Calculated properties

We ran r²SCAN on monoclinic V$_2$MnPd$_6$ (C2/m, no. 12) and found that its shortest interatomic distance is 2.596 angstrom. When the (10-10) surface of LuAgSn (P63mc) (8.0 Å film) is calculated with r²SCAN, the work function Φ is 4.49 eV. We ran mBEEF on the (0001) surface of rhombohedral Sc$_4$Ir$_3$ (R$\bar{3}$m, no. 166) (21.9 Å film) and found that its electronic density of states near the Fermi level (within about 0.2 eV) is 0.585 states/eV per atom. When orthorhombic Mo$_2$RhNi (Pmmm, no. 47) is calculated with PBEsol, the E$_{form}$ is -0.10 eV atom⁻¹. When the neutral point defect Vac$_\text{Pd}$ (site 1 of 4) in monoclinic Pd$_7$Cu$_3$ (C2/m, no. 12) (30-atom cell) is calculated with r²SCAN, the mean radial displacement of the defect's first coordination shell (positive outward) is -0.047 angstrom and the greatest distance moved by any host atom is 0.112 angstrom. We ran TM on the point defect Bi$_\text{S}$ in tetragonal Ag$_2$CdSnS$_4$ (I$\bar{4}$2m, no. 121) (1 in 16) (remark: doubtful) and found that its net spin magnetization integrated over the cell is 0.336 μ_B and its largest local spin magnetic moment μ$_{spin}$ is 0.094 μ_B. We ran MACE-MPA-0 (machine-learned potential) on tetragonal Sc$_2$Hf$_2$Pd$_9$Pt$_3$ (I4/mmm, no. 139) and found that its volume per atom is 16.3 Å³ per atom. When the (010) surface of orthorhombic HfRhAs (Pnma, no. 62) (7.8 Å film) is calculated with MGGAC, the electronic density of states near the Fermi level (within about 0.2 eV) is 0.480 states/eV per atom. When the (110) surface of B2 KF (6.7 Å film) is calculated with PBEsol, the surface energy is 0.33 J/m^2. When the (010) surface of β-AgGaO$_2$ (10.6 Å film) is calculated with HSE06, the calculated band gap is 1.93 eV. Experimentally, bulk AgGaO2 (Pna21) has a band gap of 2.19 eV (powder). We ran r²SCAN on a neutral Sn interstitial in Ca2SnSe4 (Cmmm) (28-atom cell) and found that its greatest distance moved by any host atom is 0.148 angstrom. We ran PBEsol on a (110) surface slab of CuAl$_5$ (about 9 Å thick ({111} on the underlying cubic axes), with In for the outermost Al) (remark: doubtful) and found that its electronic density of states near the Fermi level (within about 0.2 eV) is 0.358 states/eV per atom. When orthorhombic H$_4$Hg$_2$N$_2$BrCl (Pmm2, no. 25) is calculated with rev-vdW-DF2, the B$_0$ is 33 GPa. We ran LDA on the point defect P$_\text{S}$ in orthorhombic W$_2$STe$_3$ (Pmn2$_1$, no. 31) (1 in 4) (remark: doubtful: it includes the strain energy of another functional's geometry) and found that its ΔE$_{sub}$ is 1.56 eV. We ran r²SCAN on orthorhombic AsBa₄Br₅ (Immm) (remark: doubtful) and found that its m$_h$* (harmonic average over directions) is 2.793 m_0. We ran PBEsol on monoclinic RhAgP$_2$O$_8$ (C2/m, no. 12) and found that its unit-cell parameter a is 8.010 angstrom, its lattice constant b is 5.194 angstrom and its length of lattice vector c is 6.966 angstrom. We ran OFR2 on the point defect Ru$_\text{Si}$ in tetragonal ZrNi$_2$Si$_2$ (I4/mmm, no. 139) (1 in 10) and found that its electronic density of states near the Fermi level (within about 0.4 eV) is 0.612 states/eV per atom. We ran r²SCAN on orthorhombic PtAuB$_2$ (F222, no. 22) (remark: doubtful) and found that its optical extinction coefficient at a wavelength of 589 nm is 1.999. We ran PBEsol on the point defect Ge$_\text{C}$ (site 2 of 6) in trigonal Ta$_3$TiV$_2$C$_6$ (P3m1, no. 156) (1 in 24) and found that its ΔE$_{sub}$ is 3.95 eV. We ran r²SCAN+SOC on the (11-20) surface of ZrNbW2N4 (P-6m2) (7.3 Å film) and found that its electronic density of states near the Fermi level (within about 0.2 eV) is 0.489 states/eV per atom. We ran HSE12s on the (100) surface of orthorhombic VCoGe (Pnma, no. 62) (14.9 Å film) and found that its work function Φ is 4.02 eV. When the point defect Hf$_\text{Sc}$ (site 3 of 4) in monoclinic Sc$_5$Ga$_3$ (C2/m, no. 12) (1 in 20) is calculated with r²SCAN+SOC, the electronic density of states near the Fermi level (within about 0.4 eV) is 0.794 states/eV per atom. We ran r²SCAN on the point defect Cu$_\text{Fe}$ in orthorhombic Fe$_2$Co$_3$Pt$_3$ (Pmmm, no. 47) (1 in 8) (remark: doubtful) and found that its electronic density of states near the Fermi level (within about 0.4 eV) is 0.654 states/eV per atom and its net spin magnetization integrated over the cell is 49.93 μ_B. When the (110) surface of Ag4Al (I4/m) (4.5 Å film) is calculated with HISS (remark: doubtful), the electronic density of states near the Fermi level (within about 0.2 eV) is 0.217 states/eV per atom. We ran r²SCAN on the neutral point defect Vac$_\text{Se}$ (site 1 of 3) in orthorhombic Pb$_8$S$_5$Se$_3$ (Pmm2, no. 25) (32-atom cell, from the pure elements) and found that its energy of formation is 2.48 eV. We ran SCAN+rVV10 on monoclinic Ca$_{12}$Ag$_{11}$PdAl$_{18}$ (Cm, no. 8) and found that its electronic density of states near the Fermi level (within about 0.4 eV) is 0.458 states/eV per atom. When OsTe2 (Pnnm) is calculated with HISS, the calculated band gap is 1.35 eV. We ran OFR2 on a neutral Se vacancy (site 2 of 8) in TaNbW2Se8 (P3m1) (36-atom cell) and found that its electronic density of states near the Fermi level (within about 0.4 eV) is 0.408 states/eV per atom. When monoclinic ZrSnS$_3$Se (Cm, no. 8) is calculated with HSE06+D3, the unit-cell parameter a is 13.71 angstrom, the lattice constant b is 3.682 angstrom, the length of lattice vector c is 6.475 angstrom, the ρ$_{calc}$ is 4.363 g cm⁻³, the ⟨d$_{NN}$⟩ is 2.568 angstrom and the angle between the a and c axes of the conventional cell is 116.3 °. We ran PBEsol on a neutral Zn vacancy in TiNi6Zn (P4/mmm) (32-atom cell, from the pure elements) and found that its energy of formation is 2.64 eV. We ran evGW0@r²SCAN on In3Ga3P2SbAs3 (P1) and found that its calculated band gap is 0.77 eV. When the (100) surface of tetragonal In$_2$GaAsSb$_2$ (I$\bar{4}$m2, no. 119) (8.8 Å film) is calculated with PBEsol, the calculated lowest direct band-gap energy E$_{dir}$ is 0.544 eV.